Simulation summary

* Ba2TiReO6 in Cmcm: r2SCAN+U maximum local moment m_max 1.13 Bohr magnetons, magnetization 0.00 T, magnetic energy difference ΔE = E_other − EFM (lowest-energy other order) -334 meV per magnetic atom
* Mn4AsCl5 in C2/m: r2SCAN+U+rVV10 maximum local moment m_max 4.39 Bohr magnetons, magnetization 0.00 T, magnetic energy difference ΔE = E_other − EFM (lowest-energy other order) -43 meV per magnetic atom
* elpasolite Cs2KVF6: r2SCAN+U (remark: the magnetic order is undecided) maximum local moment m_max 1.54 Bohr magnetons, magnetization 0.13 T, magnetic energy difference ΔE = E_other − EFM (lowest-energy other order) 0.0 meV per magnetic atom
* CoMoO(PO4) in Pnnm: r2SCAN+U maximum local moment m_max 2.49 Bohr magnetons, magnetization 0.00 T, magnetic energy difference ΔE = E_other − EFM (lowest-energy other order) -133 meV per magnetic atom
* Ni2MnF6 in P42/mnm: r2SCAN+U maximum local moment m_max 4.24 Bohr magnetons, magnetization 0.00 T, magnetic energy difference ΔE = E_other − EFM (lowest-energy other order) -26 meV per magnetic atom
* Li2MnOSe in P42/mmc: DFT (r2SCAN) maximum local moment m_max 3.89 Bohr magnetons, magnetization 0.00 T, magnetic energy difference ΔE = E_other − EFM (lowest-energy other order) -74 meV per magnetic atom
* GdTiSi in P4/nmm: DFT-PBE maximum local moment m_max 7.14 Bohr magnetons, magnetization 1.31 T, modulus of the electron spin polarization P(EF) 28 %
* Sr2MnRuO6 in P4/mcc: DFT (r2SCAN) maximum local moment m_max 2.81 Bohr magnetons, magnetization 0.10 T, modulus of the electron spin polarization P(EF) 100 %, magnetic energy difference ΔE = E_other − EFM (lowest-energy other order) -42 meV per magnetic atom
* LiFe5S8 in R-3m: DFT (r2SCAN) maximum local moment m_max 3.57 Bohr magnetons, magnetization 0.23 T, modulus of the electron spin polarization P(EF) 57 %, magnetic energy difference ΔE = E_other − EFM (lowest-energy other order) -338 meV per magnetic atom
* KCrCoP2 in I-4m2: DFT (r2SCAN) maximum local moment m_max 2.15 Bohr magnetons, magnetization 0.00 T, modulus of the electron spin polarization P(EF) 0.0 %, magnetic energy difference ΔE = E_other − EFM (lowest-energy other order) -8 meV per magnetic atom
* IrOs2O6 in P42/mnm: DFT (r2SCAN) (remark: the magnetic order is undecided) maximum local moment m_max 0.29 Bohr magnetons, magnetization 0.00 T, modulus of the electron spin polarization P(EF) 0.0 %, magnetic energy difference ΔE = E_other − EFM (lowest-energy other order) -3.7 meV per magnetic atom
* BaSrCuNbO6 in F-43m: DFT (r2SCAN) maximum local moment m_max 1.00 Bohr magnetons, magnetization 0.00 T, magnetic energy difference ΔE = E_other − EFM (lowest-energy other order) -112 meV per magnetic atom
* KPtO2 in Cmcm: DFT (r2SCAN) maximum local moment m_max 0.26 Bohr magnetons, magnetization 0.00 T, magnetic energy difference ΔE = E_other − EFM (lowest-energy other order) -22.3 meV per magnetic atom
* V3TeCl4 in Cm: DFT (r2SCAN) maximum local moment m_max 2.46 Bohr magnetons, magnetization 0.00 T, magnetic energy difference ΔE = E_other − EFM (lowest-energy other order) -43.5 meV per magnetic atom
* BaGdMo2O6 in P-1: r2SCAN+U maximum local moment m_max 6.87 Bohr magnetons, magnetization 0.53 T, magnetic energy difference ΔE = E_other − EFM (lowest-energy other order) -46 meV per magnetic atom
* Rb3Mn6As5 in P4mm: r2SCAN+rVV10 maximum local moment m_max 3.97 Bohr magnetons, magnetization 0.00 T, modulus of the electron spin polarization P(EF) 0.0 %, magnetic energy difference ΔE = E_other − EFM (lowest-energy other order) -321.3 meV per magnetic atom
* Mg4CoNi3Si4 in P-42m: DFT (r2SCAN) maximum local moment m_max 1.02 Bohr magnetons, magnetization 0.00 T, modulus of the electron spin polarization P(EF) 0.0 %, magnetic energy difference ΔE = E_other − EFM (lowest-energy other order) -9 meV per magnetic atom
* NaFe2O4 in P-1: r2SCAN+U maximum local moment m_max 3.99 Bohr magnetons, magnetization 0.00 T, magnetic energy difference ΔE = E_other − EFM (lowest-energy other order) -65 meV per magnetic atom
* Fe6RhAs in I4/mmm: DFT (r2SCAN) maximum local moment m_max 2.97 Bohr magnetons, magnetization 2.06 T, modulus of the electron spin polarization P(EF) 37 %, magnetic energy difference ΔE = E_other − EFM (lowest-energy other order) 166 meV per magnetic atom
* FeNbS3 in P21/m: r2SCAN+rVV10 maximum local moment m_max 2.69 Bohr magnetons, magnetization 0.00 T, modulus of the electron spin polarization P(EF) 0.0 %, magnetic energy difference ΔE = E_other − EFM (lowest-energy other order) -116 meV per magnetic atom
* Hf2Zr3GaAl3 in P63/mcm: DFT (r2SCAN) maximum local moment m_max 0.17 Bohr magnetons, magnetization 0.06 T, modulus of the electron spin polarization P(EF) 28 %, magnetic energy difference ΔE = E_other − EFM (lowest-energy other order) 6 meV per magnetic atom
* Sr2Mn3Sb2O2 in I4/mmm: DFT (r2SCAN) maximum local moment m_max 4.02 Bohr magnetons, magnetization 0.00 T, modulus of the electron spin polarization P(EF) 0.0 %, magnetic energy difference ΔE = E_other − EFM (lowest-energy other order) -240.3 meV per magnetic atom; vs lab value: ordered moment 3.4 μB (for Mn, 4 K, neutron powder diffraction)
* BeCrF6 in C2: r2SCAN+U maximum local moment m_max 1.56 Bohr magnetons, magnetization 0.22 T, magnetic energy difference ΔE = E_other − EFM (lowest-energy other order) -0.3 meV per magnetic atom
* Li3Ti3As4 in P-3m1: DFT (r2SCAN) (remark: the magnetic order is undecided) maximum local moment m_max 0.43 Bohr magnetons, magnetization 0.06 T, modulus of the electron spin polarization P(EF) 45 %, magnetic energy difference ΔE = E_other − EFM (lowest-energy other order) 0.0 meV per magnetic atom
* Cr3PtN in Pm-3m: DFT-PBE maximum local moment m_max 1.64 Bohr magnetons, magnetization 0.22 T, modulus of the electron spin polarization P(EF) 11 %, magnetic energy difference ΔE = E_other − EFM (lowest-energy other order) -97 meV per magnetic atom
* K5Ni2O6 in C2/m: DFT (r2SCAN) (remark: the magnetic order is undecided) maximum local moment m_max 0.82 Bohr magnetons, magnetization 0.16 T, magnetic energy difference ΔE = E_other − EFM (lowest-energy other order) 1 meV per magnetic atom
* Rb2NiP2 in Imma: DFT (r2SCAN) (remark: the magnetic order is undecided) maximum local moment m_max 0.20 Bohr magnetons
* FeSbO4 in P21/c: r2SCAN+rVV10 maximum local moment m_max 3.92 Bohr magnetons, magnetization 0.00 T, magnetic energy difference ΔE = E_other − EFM (lowest-energy other order) -121 meV per magnetic atom
* GdMnAu2 in Fm-3m: DFT (r2SCAN) maximum local moment m_max 7.09 Bohr magnetons, magnetization 0.39 T, modulus of the electron spin polarization P(EF) 5 %, magnetic energy difference ΔE = E_other − EFM (lowest-energy other order) -23 meV per magnetic atom
* CaTiF5 in C2/c: DFT (r2SCAN) (remark: the magnetic order is undecided) maximum local moment m_max 0.69 Bohr magnetons, magnetization 0.11 T, magnetic energy difference ΔE = E_other − EFM (lowest-energy other order) 0.0 meV per magnetic atom
* Ra2GdWO6 in Fm-3m: r2SCAN+U (remark: the magnetic order is undecided) maximum local moment m_max 6.82 Bohr magnetons, magnetization 0.00 T, magnetic energy difference ΔE = E_other − EFM (lowest-energy other order) -1 meV per magnetic atom
* RbMn2Cl6 in P4/mmm: r2SCAN+U+rVV10 maximum local moment m_max 4.22 Bohr magnetons, magnetization 0.45 T, modulus of the electron spin polarization P(EF) 100 %, magnetic energy difference ΔE = E_other − EFM (lowest-energy other order) 34 meV per magnetic atom